Calculated properties

compound, space group, case, functional, remark, result, lab value
HfPtS4, -, nanosheet, HSE03, -, IP 6.38 eV, -
HfZrNi2Si4, Pm, +3% biaxial strain in the (001) plane, DFT (LDA), -, electronic density of states near the Fermi level (within about 0.2 eV) 0.339 states/eV per atom; energy relative to the unstrained structure 17.67 meV per atom; half-trace of the in-plane stress tensor (compression negative) 6.473 GPa, -
ZrSi5C6, P3m1, -, DFT-PBE, -, ΔH_f -0.15 eV/atom, -
Sc2InAl3Mg3O12, Cm, -, DFT (r2SCAN), -, volume per atom 10.9 Å3/atom, -
WMoS4, -, "nanosheet, +0.75% biaxial strain in its plane", DFT (r2SCAN), -, E_vac − E_CBM 4.36 eV, -
GaSe, -, sheet, RPBE, doubtful, hole effective mass (harmonic mean over directions) 3.670 mₑ, -
Ag3Mo, Fm-3m, -, DFT-PBEsol, not the ground state, volume per atom 16.4 Å3/atom, -
MgO, Fm-3m, +1% uniaxial strain along [111], DFT-PBEsol, without LO-TO splitting, highest phonon wavenumber at q = 0 (without LO–TO splitting) 387 cm^-1, "unstrained MgO (rocksalt, Fm-3m): highest zone-centre phonon 396 cm⁻¹ (single crystal, 300 K, infrared spectroscopic ellipsometry)"
SnSi7, Pm, -, DFT (LDA), -, volume per atom 21.0 Å3/atom, -
Ag2P, P6/mmm, -, DFT (r2SCAN), -, theoretical band gap E_g 0.00 eV, -
Pd4Au3Ag2Sn3, P-3m1, -2.4% biaxial strain in the (11-20) plane, DFT-PBEsol, -, electronic density of states near the Fermi level (within about 0.4 eV) 0.384 states/eV per atom; energy relative to the unstrained structure 11.74 meV per atom; half-trace of the in-plane stress tensor (compression negative) -4.929 GPa, -
GaPb3, Fm-3m, -, DFT-PBE, doubtful, electronic density of states near the Fermi level (within about 0.2 eV) 0.637 states/eV per atom; average v_F 9.441 10⁵ m/s, -
wurtzite GaN, P63mc, -, PBE+D3(BJ), -, theoretical band gap E_g 1.86 eV, "band gap 3.44 eV (wurtzite, 300 K)"
Li2SrNb2O7, I4/mmm, +1.5% uniaxial strain along [001], DFT-PBE, -, average lateral strain -0.239 %, -
ZrSi3O8, P3, "+1.6% uniaxial strain along [0001], other dimensions held", DFT-PBE, -, "energy relative to the unstrained structure 2.113 meV per atom; uniaxial stress (+ tensile, − compressive) 2.405 GPa", -
Li2CuW2O8, P-1, -1.5% uniaxial strain along [100], DFT-PBE, -, "hole effective mass (harmonic mean over directions) 1.440 mₑ; highest spin magnetic moment among all atomic sites 0.601 μB; energy relative to the unstrained structure 1.123 meV per atom; uniaxial stress (+ tensile, − compressive) -1.774 GPa", "Li2CuW2O8 (P-1): ordered moment 0.65 μB (for Cu, at 1.5 K, by neutron diffraction, on a polycrystal)"